DFT results

## ordered Mg0.25Zn0.75O in P3m1, no. 156
PBEsol results
average volume per atom: 11.9 Å³/atom

## wurtzite CdS in P63mc
PBEsol results
average volume per atom: 24.6 Å³/atom
measured: volume = 25.12 Å³/atom (diffraction)

## HfWMo2N4 in P3m1, no. 156, under 5 GPa
PBEsol results
average volume per atom: 10.1 Å³/atom

## ordered Hf0.8Zr0.2C in I4/mmm, no. 139, (001) plane strained biaxially by -0.75%
PET-OMat-S (machine-learned potential) results
average volume per atom: 12.5 Å³/atom

## WS3 in P6/mmm
PET-MAD-S 1.6 (machine-learned potential) results
average volume per atom: 27.1 Å³/atom

## KBiHf2O6 in Amm2, no. 38, (100) plane strained biaxially by +0.75%
PET-OMat-S (machine-learned potential) results
average volume per atom: 14.5 Å³/atom

## YScB2N4 in P4/mmm, no. 123
PET-OMAD-S (machine-learned potential) results
average volume per atom: 10.8 Å³/atom

## HfCuGe in I4/mmm
PBEsol results
average volume per atom: 15.6 Å³/atom

## Li3AgCl3Br in I4mm, no. 107, -1% [110] uniaxial strain
PBE results
average volume per atom: 20.4 Å³/atom

## HfMoN2 in Imm2, no. 44
PBE results
average volume per atom: 11.0 Å³/atom

## ordered Ge0.75Si0.25O2 in R-3, no. 148, +1.6% [1-100] uniaxial strain
rigid-ion Morse (force field) results
average volume per atom: 8.7 Å³/atom

## MgZnGeSb2 in P-6m2, no. 187, under 1 GPa
PBEsol results
average volume per atom: 25.2 Å³/atom

## ZrHfCu2 in Pmma
PET-OMat-S (machine-learned potential) results
average volume per atom: 17.3 Å³/atom

## Ga6PAs2Sb3 in Pm, no. 6, +1% [010] uniaxial strain
PBEsol results
average volume per atom: 25.2 Å³/atom

## ZrSiC2 in P3m1, no. 156, P3m1 site ordering, fraction of unlike pairs = 38%
PBE results
average volume per atom: 13.5 Å³/atom

## BaCaTi2O6 in Fm-3m, no. 225
LDA results
average volume per atom: 11.8 Å³/atom

## KLaIrO4 in I4mm, no. 107, (110) plane strained biaxially by +1.5%
SevenNet-l3i5 (machine-learned potential) results
average volume per atom: 14.5 Å³/atom

## BaPbZrNbO6 in F-43m, no. 216
MACE-MPA-0 (machine-learned potential) results
average volume per atom: 14.7 Å³/atom

## Mg4ReN4 in P-43m, no. 215, (001) plane strained biaxially by -3%
PBEsol results
average volume per atom: 11.9 Å³/atom

## Fe4AsP in P4mm, -2.4% biaxial strain in the (001) plane
PBEsol results
average volume per atom: 11.2 Å³/atom

## wolframite-type MgWO4 in P2/c
PBEsol results
average volume per atom: 11.0 Å³/atom
measured: volume = 11.00 Å³/atom (diffraction)

## Na5PF2 in P4/mmm, no. 123, under 9 GPa
PBE+D3(BJ) results
average volume per atom: 15.4 Å³/atom

## CdZn3Se3Te in Cm, no. 8, -2.4% [010] uniaxial strain
MACE-MPA-0 (machine-learned potential) results
average volume per atom: 26.5 Å³/atom

## MoSeTe in P-6m2, no. 187, (0001) plane strained biaxially by +2.25%
LDA results
average volume per atom: 22.9 Å³/atom